{"compound": "CsCl-type AlIr", "method": "vdW-DF2", "volume [Å³/atom]": 14.5}
{"compound": "orthorhombic ZnGdCsTe3", "space_group": "Cmcm, #63", "method": "rev-vdW-DF2", "volume [Å³/atom]": 36.0, "observed": "volume 35.98 Å³/atom (153 K, diffraction)"}
{"compound": "tetragonal yttrium orthovanadate", "space_group": "I4_1/amd, #141", "method": "vdW-DF3-opt2", "volume [Å³/atom]": 13.3, "observed": "volume 13.28 Å³/atom (diffraction)"}
{"compound": "melilite-type CdSr2Ge2OS6", "method": "DFT-LDA", "volume [Å³/atom]": 22.7}
{"compound": "orthorhombic GaSm4SbS9", "space_group": "Aea2, #41", "method": "r²SCAN+D4", "volume [Å³/atom]": 22.7, "observed": "volume 22.52 Å³/atom (293 K, diffraction)"}
{"compound": "δ-molybdenum mononitride", "space_group": "P6_3mc, #186", "method": "r²SCAN+D4", "volume [Å³/atom]": 10.0, "observed": "volume 10.01 Å³/atom (diffraction)"}
{"compound": "thenardite (Na2SO4)", "space_group": "Fddd", "method": "HSE06+D3", "volume [Å³/atom]": 12.1, "observed": "volume 12.67 Å³/atom (diffraction)"}
{"compound": "FeB-type titanium monosilicide", "method": "DFT (PBE)", "volume [Å³/atom]": 14.9}
{"compound": "monoclinic SmNaP2S6", "space_group": "P2_1/c, #14", "method": "PBE+D3", "volume [Å³/atom]": 21.2, "observed": "volume 21.80 Å³/atom (diffraction)"}
{"compound": "orthorhombic dicalcium ferrite", "space_group": "Pnma, #62", "method": "AM05", "volume [Å³/atom]": 12.1, "observed": "volume 12.40 Å³/atom (diffraction)"}
{"compound": "cubic praseodymium dihydride", "method": "MACE-MPA-0 (a learned potential that was trained on PBE), at its own relaxed structure and not DFT's", "volume [Å³/atom]": 14.1, "observed": "volume 13.80 Å³/atom (diffraction)"}
{"compound": "rhombohedral bismuth(III) telluride", "space_group": "R-3m, #166", "method": "rev-vdW-DF2", "volume [Å³/atom]": 35.2, "observed": "volume 33.95 Å³/atom (diffraction)"}